orthorhombic Ge2Sn5C (Pmm2) | PBEsol | V/N 26 A^3/atom
rhombohedral PbAlBHfSe6 (R3) | HSE06 | V/N 26 A^3/atom
tetragonal AgHg2GaTe4 (I-42m), +1.2% (001) biaxial strain | BEEF-vdW | V/N 36 A^3/atom
MgZnCd2Te4 (Cm), -3% biaxial strain in the (010) plane | r2SCAN | V/N 32 A^3/atom
Ti4PdAg (Cmmm) | r2SCAN | V/N 17 A^3/atom
cubic NbAlCo4 (F-43m) | PET-OMat-S (machine-learned potential) | V/N 12 A^3/atom
orthorhombic LaScO3, under uniaxial strain of -1.2% in the [010] direction | r2SCAN | V/N 13 A^3/atom; vs lab value: unstrained LaScO3 (Pnma): volume 13.31 Å³/atom (diffraction)
tetragonal Hg4SSe2Te (P-4m2) | PBEsol | V/N 29 A^3/atom
trigonal Ba2Ni2Pt (P-3m1) | HSE06 | V/N 30 A^3/atom
rhombohedral Cs3PS3 (R3m), under uniaxial strain of +0.75% in the [1-100] direction | LDA | V/N 31 A^3/atom
monoclinic Ca2SnSeS2 (C2) | PBEsol | V/N 24 A^3/atom
GaSb, at 2 gigapascals | PET-OMAD-S (machine-learned potential) | V/N 27 A^3/atom